Simulation summary

ordered Sn$_{0.5}$Ge$_{0.5}$O$_{2}$ (space group P2/c); r2SCAN meta-GGA; min. optical phonon freq. at Γ (imag. as negative) 155.2 cm-1; direction-averaged optical dielectric constant 4.190; static refractive index n(0) averaged over directions 2.047
w-boron nitride, +1.5% biaxial strain in the (0001) plane, other dimensions held; PET-OMAD-S (machine-learned potential); min. optical phonon freq. at Γ (imag. as negative) 435.6 cm-1
ZrSe2, sheet; GFN1-xTB (tight binding); min. optical phonon freq. at Γ (imag. as negative) 113.9 cm-1
MgSnSi2O7 (space group C2); MACE-MPA-0 (machine-learned potential); min. optical phonon freq. at Γ (imag. as negative) 95.35 cm-1
AgHV2O6 (space group R3); PET-MAD-S 1.6 (machine-learned potential); min. optical phonon freq. at Γ (imag. as negative) -1498 cm-1
Mn$_{3}$Cu$_{2}$O$_{5}$ (space group R-3m); MACE-MPA-0 (machine-learned potential); min. optical phonon freq. at Γ (imag. as negative) -106.9 cm-1
B11 ZrAg (space group P4/nmm), -1% biaxial strain in the (100) plane; DFT (PBEsol); min. optical phonon freq. at Γ (imag. as negative) 128.9 cm-1
full-Heusler TaRu$_{2}$Al; DFT-LDA; min. optical phonon freq. at Γ (imag. as negative) 177.7 cm-1
SrGaGeH (space group P3m1); r2SCAN meta-GGA; min. optical phonon freq. at Γ (imag. as negative) 115.5 cm-1
ordered W$_{0.5}$Mo$_{0.5}$Te$_{2}$ (space group P-6m2); PBE+D3(BJ); min. optical phonon freq. at Γ (imag. as negative) 29.73 cm-1
Ge$_{2}$Ga$_{2}$Se$_{5}$ (space group P-3m1); DFT-LDA; min. optical phonon freq. at Γ (imag. as negative) -59.28 cm-1
Ba$_{2}$TiNbO$_{6}$ (space group P4/mmm); MACE-MPA-0 (machine-learned potential); min. optical phonon freq. at Γ (imag. as negative) -98.62 cm-1
Ge$_{3}$Si$_{2}$C (space group P3m1); PET-OMat-S (machine-learned potential); min. optical phonon freq. at Γ (imag. as negative) 68.44 cm-1
HfNbO4 (space group P-4m2); MACE-MPA-0 (machine-learned potential); min. optical phonon freq. at Γ (imag. as negative) 60.43 cm-1
ordered AlAs$_{0.8}$Sb$_{0.2}$ (space group R3m); MACE-MPA-0+D3(BJ) (machine-learned potential); min. optical phonon freq. at Γ (imag. as negative) 44.70 cm-1
Ti$_{2}$Ag (space group I4/mmm); DFT-LDA; min. optical phonon freq. at Γ (imag. as negative) 131.0 cm-1
Zn$_{4}$SiS$_{6}$ (space group Cc); SevenNet-l3i5 (machine-learned potential); min. optical phonon freq. at Γ (imag. as negative) 51.61 cm-1
Co4HfZrSi4 (space group C2/m); PET-OMat-S (machine-learned potential); min. optical phonon freq. at Γ (imag. as negative) 96.31 cm-1
ordered Cd$_{0.5}$Zn$_{0.5}$O (space group P3m1), -2.25% biaxial strain in the (0001) plane; DFT-LDA; min. optical phonon freq. at Γ (imag. as negative) 57.31 cm-1
NaSbP2 (space group Fd-3m); SevenNet-l3i5 (machine-learned potential); min. optical phonon freq. at Γ (imag. as negative) -147.3 cm-1
ZrSiS (zirconium silicon sulfide) (space group P4/nmm), +0.8% biaxial strain in the (110) plane; DFT (PBEsol); min. optical phonon freq. at Γ (imag. as negative) 131.5 cm-1
wurtzite Si$_{0.5}$Ge$_{0.5}$; r2SCAN meta-GGA; min. optical phonon freq. at Γ (imag. as negative) 77.78 cm-1
GeSSe (space group P3m1), +1% uniaxial strain along [1-100]; PBE+D3; min. optical phonon freq. at Γ (imag. as negative) 145.0 cm-1
PbZnTe2 (space group P-4m2); DFT (PBE); min. optical phonon freq. at Γ (imag. as negative) 33.99 cm-1
ordered In$_{0.2}$Al$_{0.8}$N (space group R-3m), -2.25% biaxial strain in the (0001) plane; DFT (PBEsol); min. optical phonon freq. at Γ (imag. as negative) 120.7 cm-1; direction-averaged optical dielectric constant 5.856; static refractive index n(0) averaged over directions 2.420; birefringence (n$_{e}$ − n$_{o}$) 0.103; vs observed: In0.2Al0.8N (alloy, P63mc): electronic permittivity = 4.57 (film, in the basal plane, 300 K, spectroscopic ellipsometry), size of the birefringence = 0.068 (film, at 413 nm, optically positive, spectroscopic ellipsometry)
TiAl (titanium aluminide) (space group P-6m2), -3% biaxial strain in the (0001) plane, other dimensions held; DFT-LDA; min. optical phonon freq. at Γ (imag. as negative) 188.8 cm-1
ZrGa$_{3}$ (space group I4/mmm); DFT (PBEsol); min. optical phonon freq. at Γ (imag. as negative) 52.72 cm-1
HfRh$_{3}$ (space group Pm-3m), -1.2% biaxial strain in the (001) plane; rev-vdW-DF2; min. optical phonon freq. at Γ (imag. as negative) 127.9 cm-1
beta-tin silicon; DFT (PBE); min. optical phonon freq. at Γ (imag. as negative) 131.2 cm-1
ordered Sn$_{0.25}$Si$_{0.75}$C (space group P-43m), at 4 GPa; DFT (PBEsol); min. optical phonon freq. at Γ (imag. as negative) 217.6 cm-1; direction-averaged optical dielectric constant 7.962; static refractive index n(0) averaged over directions 2.822; birefringence (n$_{e}$ − n$_{o}$) 0.000
Na2LiF3 (space group P-3m1), +2% biaxial strain in the (0001) plane, other dimensions held; DFT (PBE); min. optical phonon freq. at Γ (imag. as negative) 49.79 cm-1
RbAuSe (space group Cmcm), +2.4% biaxial strain in the (100) plane; DFT (PBEsol); min. optical phonon freq. at Γ (imag. as negative) 10.75 cm-1; direction-averaged optical dielectric constant 4.667; static refractive index n(0) averaged over directions 2.160